crystal	symmetry	system	method	remark	result	experiment
KAuBr$_2$	#166	-	r2SCAN+rVV10	-	volume per atom 41.9 Å3/atom	-
Zn$_4$InGaO$_7$	#194	-	r2SCAN meta-GGA	-	number of electrons in occupied 3d states per Zn atom 9.9; mean energy of the filled zinc 3d states measured from the valence band edge -4.37 eV; number of electrons in occupied 5s states per In atom 0.5; mean energy of the filled indium 5s states measured from the valence band edge -4.90 eV; number of electrons in occupied 5p states per In atom 0.7; mean energy of the filled indium 5p states measured from the valence band edge -3.29 eV	-
Sr$_2$ErBiO$_6$	#14	-	r2SCAN meta-GGA	-	conduction-band effective mass 0.64 m_e	-
YSbI$_6$	#5	-	r2SCAN+rVV10	-	hole effective mass m$_h$* at 5° from the (100) normal 0.81 m_e; hole eff. mass (5° from c) 1.5 m_e; hole effective mass along [010] 1.9 m_e	-
Hf2ZrSb	Cmcm	-	r2SCAN meta-GGA	-	electronic density of states at the Fermi level N(E$_F$) 0.78 per eV per atom	-
Sr$_4$ZnGa$_2$	#139	-	r2SCAN meta-GGA	-	incompressibility 26 GPa	-
GeRuSe	Pmn21	-	r2SCAN meta-GGA	-	distance to the convex hull 34 meV/atom; E$_{coh}$ 4.60 eV per atom; density ρ 8.07 g/cm^3	-
CrMo$_2$Te$_2$Se$_4$	#7	-	r2SCAN+rVV10	metallic, and in good metals electrons carry most of the heat	bulk/shear modulus ratio 1.83; longitudinal sound velocity v$_L$ 3.35 km/s; sound velocity v$_T$ (shear mode) 1.89 km/s; average speed of sound 2.10 km/s; Debye temperature T$_D$ 222 K; κ$_L$,min 0.50 W m⁻¹ K⁻¹	-
Ca2FeIr4Ge3	P-4m2	-	r2SCAN meta-GGA	-	fractional change in magnetic moment per fractional change in volume 0.61; K 150 GPa	-
Cu2O(SeO4)	C2/c	-	r2SCAN meta-GGA	-	net magnetization 0.00 μB per atom	-
Li$_6$Sr$_3$Pb$_5$	#71	-	r2SCAN meta-GGA	-	electronic density of states at the Fermi level N(E$_F$) 0.32 per eV per atom	-
Ba$_3$Lu$_2$OsO$_9$	#164	Mössbauer signal from 189Os nuclei	r2SCAN meta-GGA	-	Os IS (vs. 189Ir source) -0.92 mm/s	-
C$_5$H$_6$N$_6$	#13	-	r2SCAN+rVV10	-	volume per atom 9.4 Å3/atom	volume 9.91 Å³/atom (153 K, diffraction)
AgInSnSe$_4$	#82	-	r2SCAN+rVV10	-	splitting of the top two valence bands 0.00 eV	-
C$_3$H$_8$NO$_6$PZn	#14	-	r2SCAN+rVV10	-	m*$_{DOS}$ (electrons) 1.2 m_e; conduction-band effective DOS at 300 K 3.3e+19 cm⁻³; energy offset of the second conduction band from the first 0.28 eV; hole effective mass m$_p$* 26 m_e; hole DOS effective mass 18 m_e; VB effective density of states at 300 K 1.9e+21 cm⁻³	-
FeSn4	P4/mmm	-	r2SCAN meta-GGA	-	electronic density of states at the Fermi level N(E$_F$) 0.35 per eV per atom	-
IrB	#129	-	r2SCAN meta-GGA	-	number of electrons in occupied 5d states per Ir atom 7.7; mean energy of the filled iridium 5d states measured from the Fermi level -4.03 eV; number of electrons in occupied 2p states per B atom 2.4; mean energy of the filled boron 2p states measured from the Fermi level -6.18 eV	-
SrMg$_4$Zn	#51	-	r2SCAN meta-GGA	-	EFG V$_{zz}$ (Sr) 3.20 ×10²¹ V/m²; EFG asymmetry (Sr) 0.24; Sr quadrupolar coupling constant C$_Q$ (absolute value) 23.6 MHz; frequency of the uppermost Sr NQR line 3.92 MHz; EFG V$_{zz}$ (Zn) -1.69 ×10²¹ V/m²; EFG asymmetry (Zn) 0.79	-
Y$_3$Zn$_2$Ga	#123	-	r2SCAN meta-GGA	-	small-sphere absorption in water over the 400–700 nm range 14 μm²/μm³; small-sphere absorption in water over the 700–1350 nm range 4.3 μm²/μm³	-
C14H10CuO4	P21/c	-	r2SCAN+rVV10	-	net magnetization 0.03 μB per atom	-
La$_2$PdPt$_3$Ge$_4$	#115	-	r2SCAN meta-GGA	-	formation energy from the elements -1.02 eV per atom	-
Ta$_2$MnFe$_3$	#194	-	r2SCAN meta-GGA	-	average Bader volume per Ta atom 15.3 Å^3; average Bader volume per Mn atom 12.2 Å^3; average Bader volume per Fe atom 12.7 Å^3	-
C$_9$H$_{17}$NO$_4$	#4	-	r2SCAN+rVV10	-	splitting of the top two valence bands 0.01 eV	-
Na$_2$FePdO$_4$	#10	-	r2SCAN+U	-	electronic density of states at the Fermi level N(E$_F$) 0.038 per eV per atom	-